DFT results

## FeCoPd6 in P4/mmm
r2SCAN meta-GGA results
V/N: 14.3 Å³/atom

## Ir7ZnMg8F48 in R-3, no. 148
r2SCAN meta-GGA results
V/N: 12.4 Å³/atom

## LiScZn17 in R3m
r2SCAN+rVV10 results
V/N: 14.8 Å³/atom

## NbCu2YSr2O8 in P4/mmm, no. 123
r2SCAN+U results
V/N: 12.5 Å³/atom

## Tb3GaS2 in C2/m
HSE06 hybrid DFT results
V/N: 22.9 Å³/atom

## BiScO4 in I41md
r2SCAN+rVV10 results
V/N: 12.9 Å³/atom

## Y2Ge2O7 in C2/m
r2SCAN meta-GGA results
V/N: 14.1 Å³/atom
lab value: Y2Ge2O7 (P41212): volume = 13.02 Å³/atom (diffraction)

## LiY3Zn2 in P-3m1
r2SCAN meta-GGA results
V/N: 23.4 Å³/atom

## Bi2TeO6 in Cmce, no. 64
r2SCAN meta-GGA results
V/N: 13.4 Å³/atom

## Nb15TaB16 in Cmm2, no. 35
r2SCAN meta-GGA results
V/N: 11.4 Å³/atom

## BaGeTeO6 in P312
r2SCAN meta-GGA results
V/N: 14.7 Å³/atom

## GaSrAsO in Cmcm, no. 63
r2SCAN+rVV10 results
V/N: 19.1 Å³/atom

## InAsTe3 in P3m1, no. 156
r2SCAN+rVV10 results
V/N: 30.0 Å³/atom

## LaMo2SbO9 in C2/c
r2SCAN meta-GGA results
V/N: 17.1 Å³/atom

## CaAg2O4 in I41/a
r2SCAN+U results
V/N: 12.7 Å³/atom

## Cs2UO4 in I4/mmm
r2SCAN+rVV10 results
V/N: 20.2 Å³/atom